Computed values

At the HSE06 level, a neutral S vacancy in a sheet of Nb2CSSe (35-atom cell, from the pure elements) (remark: doubtful: it includes the strain energy of another functional's geometry) shows a formation energy of 2.05 eV.
According to vdW-DF2, a bismuth-on-phosphorus substitution (Bi<sub>P</sub>) (site 3 of 3) in As1 In4 P2 Sb1 [Pmm2] (on 1 of 8 sublattice sites) (remark: doubtful: it includes the strain energy of another functional's geometry) has a substitution energy of 0.41 eV.
At the r2SCAN+rVV10 level, a titanium-on-vanadium substitution (Ti<sub>V</sub>) in intermetallic Nb<sub>2</sub>VAu<sub>2</sub> [I4/mmm] (on 1 of 5 sublattice sites) shows a substitution energy of 0.00 eV.
According to r2SCAN, the (001) surface of CaMg4Au2 [P42/mnm] (6.7 Å film) has a surface energy of 0.95 J/m2.
At the HSE06+D3 level, NbSe2Cl2 [P-1] shows a lattice constant a of 6.326 Å, a lattice constant b of 6.503 Å, a lattice constant c of 7.404 Å, a density of 4.465 g/cm³, a mean distance to the nearest neighbour of 2.457 Å and a mean spacing of the layers of 6.658 Å. When it is measured, a = 6.35, b = 6.538, c = 7.261 Å (diffraction structure determination, on the paper's own axes).
According to mTASK, K<sub>2</sub>TlBr<sub>3</sub> (potassium thallium bromide) [Immm] has an electron effective mass of 0.56 m_e.
According to HSE06, Ge3Si [Pm] has a calculated widest gap near the Fermi level of 0.863 eV and a calculated gap between filled and empty levels of 0.863 eV.
At the optB88-vdW level, the (001) surface of WMo6 [I4/mmm] (11.0 Å film) shows a work function of 3.29 eV.
At the HSEsol level, Al2 As1 In1 P2(010) [Cm] (6.0 Å thick) shows an electron affinity of 4.77 eV.
According to v2-sregTM, intermetallic Ta<sub>2</sub>Rh(101) [I4/mcm] (11.9 Å thick) has a work function of 4.52 eV.
At the SevenNet-0 (machine-learned potential) level, LiTaO2 [P63/mmc] shows a volume of 9.8 Å³/atom.
At the LDA level, a neutral Ag vacancy in Rb5AgSb2 [R-3m] (32-atom cell) shows a net spin moment of the cell of 0.961 μB and a largest spin moment on one atom of 0.119 μB.
At the optB88-vdW level, Ti2WCo3Al2Ge [Pm] (remark: doubtful: it includes the strain energy of another functional's geometry) shows a formation energy of -0.30 eV/atom.
According to r2SCAN+rVV10, a neutral vacant nickel site (Va<sub>Ni</sub>) in N1 Ni2 Si2 Sr1 [I4/mmm] (30 atoms per supercell) has a density of states within about 0.4 eV of the Fermi level of 0.317 states/eV per atom.
According to PBEsol, intermetallic WMnFeAl [F-43m] has a lattice constant a of 5.799 Å, a density of 10.95 g/cm³, a mean distance to the nearest neighbour of 2.511 Å and a shortest distance between two atoms of 2.511 Å.
According to r2SCAN, a neutral vacant oxygen site (Va<sub>O</sub>) in YCu<sub>3</sub>O<sub>4</sub> (yttrium copper oxide) [Pm-3n] (relative to the pure elements, supercell of 32 atoms) has a formation energy of 2.72 eV.
According to PET-OMAD-S (machine-learned potential), intermetallic In<sub>8</sub>GaBi<sub>2</sub> [Immm] has a volume of 26.8 Å³/atom.
At the r2SCAN level, LaLuCu<sub>2</sub>O<sub>6</sub> (lanthanum lutetium copper oxide) [R32] shows a formation energy of -2.22 eV/atom.
According to DD-RSH-CAM, a neutral vanadium antisite on the silver site in KAg<sub>2</sub>VO<sub>4</sub> (potassium silver vanadium oxide) [I-42m] (32 atoms per supercell) (remark: doubtful) has a calculated widest gap near the Fermi level of 1.014 eV.
According to HSE06, intermetallic Fe<sub>5</sub>Ni(010) [C2/m] (3.6 Å thick) (remark: not the ground state) has a work function of 3.39 eV.
According to PBEsol, Ta<sub>3</sub>Ge<sub>2</sub> (tantalum germanide) [P4/mbm] has a volume of 16.2 Å³/atom.
At the PET-OMat-S (machine-learned potential) level, a barium-on-strontium substitution (Ba<sub>Sr</sub>) in orthorhombic perovskite strontium tin oxide [Pnma] (on 1 of 8 sublattice sites) shows a substitution energy of 0.48 eV.
At the vdW-DF2 level, a neutral palladium antisite on the calcium site (Pd<sub>Ca</sub>) in intermetallic CaYRhPd [F-43m] (relative to the pure elements, supercell of 32 atoms) (remark: doubtful: it includes the strain energy of another functional's geometry) shows a formation energy of 0.50 eV.
At the r2SCAN level, the neutral helium interstitial (He<sub>i</sub>) in intermetallic KGa [Pnma] (32 atoms per supercell) shows a largest shift of a host atom of 0.169 Å.
At the N12 level, intermetallic Ni<sub>2</sub>CuIn<sub>2</sub>(10-10) [P-3m1] (3.6 Å thick) (remark: doubtful: it includes the strain energy of another functional's geometry) shows a surface energy of 1.45 J/m2.
At the PET-OMat-S (machine-learned potential) level, a gold-on-cobalt substitution (Au<sub>Co</sub>) in Co1 Ge2 Ir1 Mn2 Ti2 [P-4m2] (on 1 of 4 sublattice sites) shows a substitution energy of 1.88 eV.
At the r2SCAN level, a neutral titanium antisite on the niobium site (Ti<sub>Nb</sub>) (next to 8 Nb) in intermetallic TiTa<sub>2</sub>Nb<sub>5</sub> [I4/mmm] (relative to the pure elements, supercell of 32 atoms) shows a formation energy of 0.23 eV.
At the PET-OMat-S (machine-learned potential) level, Ga8NAs7 [R3] shows a formation energy of -0.14 eV/atom.
According to r2SCAN, intermetallic SrAuBi(110) [F-43m] (7.5 Å thick) has an ionization potential of 3.97 eV.
At the HSE06+D3(BJ) level, HfSnS<sub>4</sub> (hafnium tin sulfide) [C2/m] shows a calculated widest gap near the Fermi level of 0.941 eV and a calculated gap between filled and empty levels of 0.941 eV.
According to r2SCAN+SOC, Ge1 La1 N1 Ru2(100) [Cmcm] (7.9 Å thick) has a density of states within about 0.2 eV of the Fermi level of 0.705 states/eV per atom.
At the r2SCAN level, Ge3 O12 Si1 Zn4 [P-1] shows a formation energy of -1.85 eV/atom.